Computed values

## GeBi$_4$Te$_7$ [P$\bar{3}$m1]
rVV10 results
theoretical widest gap near the Fermi level: 0.376 eV
theoretical gap between filled and empty levels: 0.376 eV
lab value: band gap = 0.22 eV (0 K, intrinsic conductivity against temperature)

## As$_2$Se$_3$, neutral missing Se atom (site 2 of 3) in a sheet, cell size N$_{atoms}$ = 30
PBE0@PBE results
theoretical widest gap near the Fermi level: 1.133 eV
theoretical gap between filled and empty levels: 1.133 eV

## In2GaN3 [P3m1], neutral In vacancy (site 3 of 4), 36-atom cell
HSE06 results
remark: doubtful
theoretical widest gap near the Fermi level: 0.423 eV
net spin moment of the cell: 3 μB

## CaMg$_2$Bi$_2$ [P$\bar{3}$m1], substitutional In on the Mg site, site fraction 1/12
r2SCAN results
theoretical widest gap near the Fermi level: 0.361 eV
theoretical gap between filled and empty levels: 0.000 eV

## 4H-SnS$_2$, substitutional P on the S site (site 1 of 2), site fraction 1/16
HSEsol results
remark: doubtful
theoretical widest gap near the Fermi level: 0.434 eV
lab value: undoped SnS2 (4-layer polytype, P63mc): band gap = 2.22 eV (optical absorption)

## Ga3AlN4 [P3m1], C substituting for N (site 3 of 4), 1 in 16
PBE0 results
theoretical widest gap near the Fermi level: 2.535 eV
theoretical gap between filled and empty levels: 0.000 eV
net spin moment of the cell: 1 μB
largest spin moment on one atom: 0.320 μB
lab value: Al0.25Ga0.75N (alloy): optical gap = 4.2 eV (film, nanostructure, 10 K, approximate absorption edge, waveguide layer in GaN quantum dot heterostructure, photoluminescence excitation)

## Mg$_5$ZnS$_6$ [Cmmm]
PBEsol results
theoretical widest gap near the Fermi level: 1.336 eV
theoretical gap between filled and empty levels: 1.336 eV

## BaSrTi$_2$O$_6$ [Cm]
AM05 results
theoretical widest gap near the Fermi level: 2.073 eV
theoretical gap between filled and empty levels: 2.073 eV
lab value: Ba0.5Sr0.5TiO3 (alloy, Pm-3m): optical gap = 3.2 eV (film, spin-coated at 8000 rpm on Si, annealed at 850 C, Tauc plot from reflectance)

## ordered Ga$_{0.625}$Al$_{0.375}$Se [P3m1]
r2SCAN+D3(BJ) results
theoretical widest gap near the Fermi level: 1.376 eV
theoretical gap between filled and empty levels: 1.376 eV

## In3Ga2AlN6 [Cm], C substituting for N (site 6 of 6), 5.56% C
PBEsol results
theoretical widest gap near the Fermi level: 0.270 eV
theoretical gap between filled and empty levels: 0.000 eV

## AlTaO$_4$ [Pbcn], substitutional Nb on the Ta site, site fraction 1/8
PBEsol results
theoretical widest gap near the Fermi level: 3.187 eV
theoretical gap between filled and empty levels: 3.187 eV

## In$_4$GaAlAs$_6$ [P1]
PBEsol0 results
theoretical widest gap near the Fermi level: 1.552 eV
theoretical gap between filled and empty levels: 1.552 eV